Computed values

SrI2 (P-62m); r²SCAN; cell volume per atom: 38.6 A^3/atom; vs experiment: SrI2 (Pbca): volume 41.45 Å³/atom (diffraction)
CsZnAs (P-6m2); rSCAN; cell volume per atom: 30.6 A^3/atom
Fe2GaB2 (Cmmm); rMS-RPBEl; cell volume per atom: 9.3 A^3/atom
Zr4N (Cmmm); r²SCAN; cell volume per atom: 19.6 A^3/atom
BaIrGe (P4/nmm), -1.5% biaxial strain in the (001) plane; HSE06; cell volume per atom: 28.8 A^3/atom
InGa2P2As (I-4m2); vdW-DF3-opt2; cell volume per atom: 23.1 A^3/atom
ZrTaMo2 (Fm-3m); r²SCAN; cell volume per atom: 17.5 A^3/atom
K2LiInCl6 (P-3m1); r2SCAN+D3(BJ)-ATM; cell volume per atom: 25.7 A^3/atom
CuAgZnSiSTe3 (P1); PBEsol; cell volume per atom: 25.0 A^3/atom
GaAl3SbAs3 (R3m), -2.4% uniaxial strain along [1-100]; PBEsol; cell volume per atom: 23.9 A^3/atom
SrPb5Te6 (C2/m), at 3 GPa; optB88-vdW; cell volume per atom: 34.4 A^3/atom
Hf2GeN (P63/mmc); SevenNet-l3i5 (machine-learned potential); cell volume per atom: 15.2 A^3/atom